DFT results

As measured, LaVO4 (I41/amd) has a bulk modulus of 93 GPa (nanostructure, high-pressure XRD). DFT-r2SCAN gives tetragonal lanthanum orthovanadate a K0 of 116 GPa.
PET-MAD-S 1.6 (machine-learned potential) predicts that Ti4ZnInN2 in #187 has a K0 of 136 GPa.